Calculations on ZrSnO3 (R-3, No. 148) with QSGW yield a minimum direct band gap (QSGW) of 5.41 eV. Calculations on 3R-MoSe2 (R3m, No. 160) with QSGW yield a minimum direct band gap (QSGW) of 1.90 eV. In experiments on MoSe2 (P63/mmc), the smallest direct gap is 1.55 eV (single crystal, 300 K, A exciton transition energy, exciton binding not added, piezoreflectance). Calculations on monoclinic wolframite ScNbO4 with QSGW yield a minimum direct band gap (QSGW) of 6.68 eV. As measured, it has a band gap of 4.8 eV (monoclinic wolframite-type, powder, UV-vis diffuse reflectance). Calculations on InTeS (P2_1/c, No. 14) with QSGW yield a minimum direct band gap (QSGW) of 1.37 eV. With QSGW, we obtain for Pb2Ti3O8 (C2/m, No. 12) a minimum direct band gap (QSGW) of 3.88 eV. Calculations on BiGeTe3 (P-31m, No. 162) with QSGW yield a minimum direct band gap (QSGW) of 0.91 eV. Calculations on As2Se3 (P2_1/c, No. 14) with QSGW yield a minimum direct band gap (QSGW) of 2.34 eV. In the lab, As2Se3 (phase not stated) shows a smallest direct gap of 2.0 eV (single crystal, 300 K, optical absorption). With QSGW, we obtain for Zn2TeSe (R3m) a minimum direct band gap (QSGW) of 2.27 eV. When ZnSe0.5Te0.5 (alloy, F-43m) is measured, the band gap is 2.12 eV. Calculations on ZnInAsSe (R3m, No. 160) with QSGW yield a minimum direct band gap (QSGW) of 1.49 eV. Calculations on NbBO4 (I4_1/amd, No. 141) with QSGW yield a minimum direct band gap (QSGW) of 5.46 eV. With QSGW, we obtain for MgZrO3 (R-3) a minimum direct band gap (QSGW) of 8.35 eV. Calculations on Ga2SnTe (I-42d, No. 122) with QSGW yield a minimum direct band gap (QSGW) of 0.82 eV. Calculations on Bi2O2Te (I4/mmm, No. 139) with QSGW yield a minimum direct band gap (QSGW) of 1.78 eV. Calculations on Ga4SnSb2Te (I-42m, No. 121) with QSGW yield a minimum direct band gap (QSGW) of 0.93 eV. With QSGW, we obtain for antiperovskite Sr3SnO a minimum direct band gap (QSGW) of 0.37 eV. With QSGW, we obtain for Zn5SeS4 (I-4m2, No. 119) a minimum direct band gap (QSGW) of 3.97 eV. Calculations on Cs2K4Zn2O5 (C2/m) with QSGW yield a minimum direct band gap (QSGW) of 5.55 eV. With QSGW, we obtain for Mg3BiSb (P3m1, No. 156) a minimum direct band gap (QSGW) of 1.34 eV. With QSGW, we obtain for CaZnO2 (Pnma, No. 62) a minimum direct band gap (QSGW) of 5.70 eV. Calculations on monoclinic ZrO2 (P2_1/c, No. 14) with QSGW yield a minimum direct band gap (QSGW) of 6.71 eV. Experiment gives it a smallest direct gap of 5.3 eV (monoclinic, electron energy loss spectroscopy). Calculations on wurtz-stannite Ag2CdSiS4 with QSGW yield a minimum direct band gap (QSGW) of 2.99 eV. As measured, it has a band gap of 2.56 eV (powder, diffuse reflectance). With QSGW, we obtain for Na2CdSnS4 (I-4, No. 82) a minimum direct band gap (QSGW) of 4.38 eV. With QSGW, we obtain for Mg2CdZnSe4 (I-42m, No. 121) a minimum direct band gap (QSGW) of 3.86 eV. With QSGW, we obtain for MgGa2SnN4 (I-42m, No. 121) a minimum direct band gap (QSGW) of 3.42 eV.